Formula; Space group; System; Functional; Remark; Magnetic moment [μB per atom]; measured
TaRuAgO6; P312; -; DFT-HSE06; -; 0.22; -
Cs2RhCl5; P4/mmm; -; SCAN+rVV10; -; 0.03; -
LaGdO3; P2/c; -; DFT-r2SCAN; -; 1.40; -
monoclinic SnReS4; C2/m, #12; -; r²SCAN-L; -; 0.42; -
UPtPb; P-62m; -; DFT-PBEsol; -; 0.91; -
rhombohedral Co4Pd; R-3m, #166; in the ferromagnetic phase; DFT (LDA); -; 1.39; -
cubic TaRuPd4; F-43m, #216; -; MS-B86bl; -; 0.19; -
rhombohedral Ti5VAlC3; R3m, #160; -; DFT-r2SCAN; -; 0.10; -
NaLiCoS2; Cm; -; B3PW91; -; 0.00; -
rhombohedral SrPbLa2CoTe2O12; R3, #146; keeping the BaSrLa2CoTe2O12 lattice; DFT-HSE06; -; 0.16; -
CoNiCl6; P-31m; -; DFT (LDA); -; 0.13; -
tetragonal MgMn2Pt9; P4/mmm, #123; -; DFT-HSE06; -; 0.84; -
tetragonal Cs2MnF5; P4/mmm, #123; -; B1WC; not the ground state; 0.50; -
YTiF6; Fm-3m; -1% biaxial strain in the (110) plane; DFT-r2SCAN; -; 0.12; -
trigonal Mn2FeNi9; P-3m1, #164; -; DFT-PBEsol; -; 1.20; -
rhombohedral CoRhCl6; R-3, #148; pressurized to 6 GPa; revTPSS; -; 0.34; -
tetragonal USiS; P4/nmm, #129; +2.4% biaxial strain parallel to (001), zero out-of-plane strain; DFT-PBEsol; -; 0.59; -
trigonal Rb2CuNiCl6; P-3m1, #164; -; DFT-PBEsol; -; 0.10; -
MnFe3PtNi; Pmm2; -; DFT-PBEsol; doubtful; 0.94; -
orthorhombic perovskite LaCrO3; -; -; DFT-PBEsol; not the ground state; 0.60; -
orthorhombic MoNb5Co4Ni2; Imm2, #44; -; TM; -; 0.26; -
monoclinic Ni2Pd; P2/m, #10; -; DFT-PBEsol; -; 0.56; -
Pu2Rh2In; P4/mbm; +1.6% uniaxial strain along [100]; DFT-r2SCAN; -; 1.96; -
tetragonal Ru5CoNi2; I4/mmm, #139; pressurized to 8 GPa; LDA (VWN); -; 0.18; -
tetragonal Mn5Fe2Ni3; P4/mmm, #123; -; LDA (VWN); -; 1.84; -
RbCuGaF6; P312; -; DFT-HSE06; -; 0.11; -
trigonal BaFeS2O8; P-3m1, #164; uniaxial strain ε = -0.75% along [0001]; r²SCAN0; -; 0.33; -
InCdCrBr6; P312; -; DFT-r2SCAN; -; 0.33; -
CeCoSb2; P4/nmm; -1.6% biaxial strain in the (110) plane; DFT-PBEsol; -; 0.21; -
UAuSb2; P4/nmm; +3% biaxial strain in the (001) plane, other dimensions held; DFT-PBEsol; -; 0.00; unstrained UAuSb2 (P4/nmm): saturation moment per atom = 0.2 μB (1.9 K, spontaneous magnetization)
cubic SrBaZrVO6; F-43m, #216; -; DFT-PBEsol; -; 0.10; -
cubic Rb2MnFeC6N6; Fm-3m, #225; +1% axial strain along [111] at fixed cross-section; DFT-HSE06; -; 0.06; -